r2SCAN+rVV10 run on MnS2 [P63mc] finished: formation energy = -0.86 eV/atom [lab value: MnS2 (Pa-3): formation enthalpy -210 kJ/mol, or -0.72 eV/atom (298 K, thermochemical tables)]
WC run on ordered CaHf1.5Zr0.5Ir2 [#21] finished: density of states within about 0.4 eV of the Fermi level = 0.623 states/eV per atom
TPSS run on ordered LaZr0.75Ti0.25Si [#121] (remark: doubtful: it includes the strain energy of another functional's geometry) finished: formation energy = -0.59 eV/atom
r2SCAN+D3(BJ)-ATM run on LaMgRu [#157], neutral La vacancy defect (Vac(La)), periodic cell with 27 atoms finished: density of states within about 0.4 eV of the Fermi level = 0.531 states/eV per atom
SG4 run on Mg4Au3In [R-3m], (10-10) surface, 6.8 Å film (remark: doubtful: the cells may differ in a second way, such as a distortion that only some of them made, so their differences needn't come from the stated change) finished: density of states within about 0.2 eV of the Fermi level = 0.372 states/eV per atom
LDA run on α′-Ag3In [Pm-3m], Mn substituting for In, 1 in 8 (remark: doubtful: it includes the strain energy of another functional's geometry) finished: substitution energy = 1.56 eV
rVV10 run on ordered MoReS2.5TeSe0.5 [#6] finished: volume = 20.6 Å³/atom
r²SCAN run on Ni2SeTe2 [#2], (100) surface, 10.9 Å thin film finished: density of states within about 0.2 eV of the Fermi level = 0.579 states/eV per atom
rev-vdW-DF2 run on ordered Nb2In0.5Ga0.5C [#187], neutral In vacancy defect (Vac(In)), periodic cell with 32 atoms finished: density of states within about 0.4 eV of the Fermi level = 0.465 states/eV per atom
r²SCAN run on Ba2NiP [#160], (11-20) surface, 6.1 Å thin film (remark: doubtful: it includes the strain energy of another functional's geometry) finished: surface energy = 0.47 J/m2
GGA-PBEsol run on Au4InSi [P-1], (100) surface, 4.5 Å film (remark: doubtful) finished: density of states within about 0.2 eV of the Fermi level = 0.373 states/eV per atom
r²SCAN run on I5In4Rb, film with its surfaces parallel to the (100) planes, slab thickness ca. 11 Å, Miller indices {310} in the underlying cubic lattice, Tl substitution at the outermost In positions finished: electron affinity = 2.37 eV
OFR2 run on Al3Co5Ga3 [#44] (remark: doubtful: it includes the strain energy of another functional's geometry) finished: energy of mixing from Co5Ga6 and Co5Al6 in the Immm structure = -6.038 meV/atom
r2SCAN+SOC run on Nb3Mo3CuAl [R3], Au substituting for Cu, 1 in 4 (remark: doubtful: it includes the strain energy of another functional's geometry) finished: substitution energy = -0.78 eV
GGA-PBEsol run on AgCuO4Sr2 [#123] finished: volume = 13.8 Å³/atom
vdW-DF-cx run on LaScCu3Ni [P3m1] finished: density of states within about 0.4 eV of the Fermi level = 0.689 states/eV per atom